DFT results

r²SCAN run on NbTaMg (space group P4/nmm) finished: formation enthalpy = 0.19 eV/atom
r2SCAN+rVV10 run on LuAl3Se6 (space group P-31c) finished: calculated density = 3.58 g/cm^3, formation energy with respect to competing phases = 29 meV/atom, cohesive energy E_c = 4.44 eV/atom
r²SCAN run on Ni3GeP2 (space group Cmc21) finished: formation enthalpy = -0.39 eV/atom
HSE run on Al3BO6 (space group P21) finished: calculated VBM–CBM gap = 7.74 eV
r²SCAN run on α-ThSi2-type strontium disilicide finished: formation enthalpy = -0.41 eV/atom; vs experimental value: formation enthalpy -120.9 kJ/mol (298 K, Knudsen effusion mass spectrometry and weight loss)
HSE06+D3 run on MgH2SO4F2 (space group P21/c) finished: calculated VBM–CBM gap = 8.49 eV
r2SCAN+D4 run on Ge2MoCl7 (space group P3) finished: magnetic moment = 0.00 μB per atom
r²SCAN run on Cs2SrV4O12 (space group P4/mmm) finished: calculated density = 3.53 g/cm^3, formation energy with respect to competing phases = -3 meV/atom, cohesive energy E_c = 5.64 eV/atom